Simulation summary

We ran DFT (r2SCAN) on PtMoHf2Si2 (No. 26) and found that its volume per atom is 16.3 Å³ per atom.

We ran PET-OMat-S+D3(BJ) (machine-learned potential) on AgLaCaTe3 (No. 11) and found that its volume per atom is 30.1 Å³ per atom.

We ran r2SCAN+rVV10 on ZnRhY (No. 189) and found that its volume per atom is 18.5 Å³ per atom.

Measurements on SnHgK2Se4 (I-42m) find a volume of 28.27 Å³/atom (diffraction). We ran DFT-PBEsol on SnHgK2Se4 (No. 121) and found that its volume per atom is 27.9 Å³ per atom.

We ran SevenNet-l3i5 (machine-learned potential) on In8SiGe3O4 (C2) and found that its volume per atom is 23.4 Å³ per atom.

We ran PET-OMat-S (machine-learned potential) on Ga2Al4Zn2Fe (No. 38) and found that its volume per atom is 15.5 Å³ per atom.

We ran DFT (LDA) on SiSnBi (No. 8) and found that its volume per atom is 24.3 Å³ per atom.

When GaAg2BS4 (No. 82) is calculated with r2SCAN+rVV10, the volume per atom is 18.5 Å³ per atom.

When AuCoO2 (R-3m) is calculated with MACE-MPA-0 (machine-learned potential), the volume per atom is 11.7 Å³ per atom.

When RaFAt (No. 129) is calculated with DFT (r2SCAN), the volume per atom is 33.1 Å³ per atom.

We ran PET-OMat-S+D3(BJ) (machine-learned potential) on MoW3S7Se (No. 6) and found that its volume per atom is 17.9 Å³ per atom.

We ran hybrid DFT (HSE06) on VAlO3 (P21/m) (remark: not the ground state) and found that its volume per atom is 10.8 Å³ per atom.

We ran DFT-PBEsol on TiVPt6 (P4/mmm) and found that its volume per atom is 14.6 Å³ per atom.

When Cu2MgSiTeS3 (No. 31) is calculated with MACE-MPA-0 (machine-learned potential), the volume per atom is 21.2 Å³ per atom.

We ran DFT (r2SCAN) on AgK2Cs3Sb2 (No. 12) and found that its volume per atom is 41.9 Å³ per atom.

When GaAu2LaSi (No. 129) is calculated with DFT-PBEsol, the volume per atom is 19.7 Å³ per atom.